Simulation summary

1. Sr3WO6 (R-3, rhombohedral): r2SCAN+rVV10 E_f -3.02 eV per atom
2. K2PdBr4 (P4/mmm, tetragonal): r2SCAN+rVV10 E_f -1.32 eV per atom; vs experiment: formation enthalpy = -938.1 kJ/mol, or -1.389 eV/atom (298.15 K, National Bureau of Standards selected thermochemical value)
3. SnGeO3 (R-3): r2SCAN+rVV10 E_f -1.72 eV per atom
4. Zn7Ta8WO28 (P1, triclinic): r2SCAN E_f -2.50 eV per atom
5. Ag8Ta3Nb4SbO24 (I4/mmm, tetragonal): HSE06 E_f -1.85 eV per atom
6. TaPd9Ga2 (P4/mmm, tetragonal): r2SCAN E_f -0.51 eV per atom
7. Hf2Mn3Ir (R-3m, rhombohedral): r2SCAN E_f -0.49 eV per atom
8. MgTi35 (P-6m2, hexagonal), spin polarisation off: r2SCAN E_f 0.03 eV per atom
9. YSb3Te6 (P2_1/m, monoclinic): r2SCAN E_f -0.49 eV per atom
10. La2Rh4P3 (I-4m2, tetragonal): r2SCAN E_f -1.24 eV per atom
11. wurtzite InP (P63mc): HSE06 E_f -0.33 eV per atom; vs experiment: InP (F-43m): formation enthalpy = -88.7 kJ/mol (298 K)
12. C15 NdIr2: r2SCAN E_f -0.78 eV per atom; vs experiment: formation enthalpy = -202.8 kJ/mol (powder, direct synthesis calorimetry)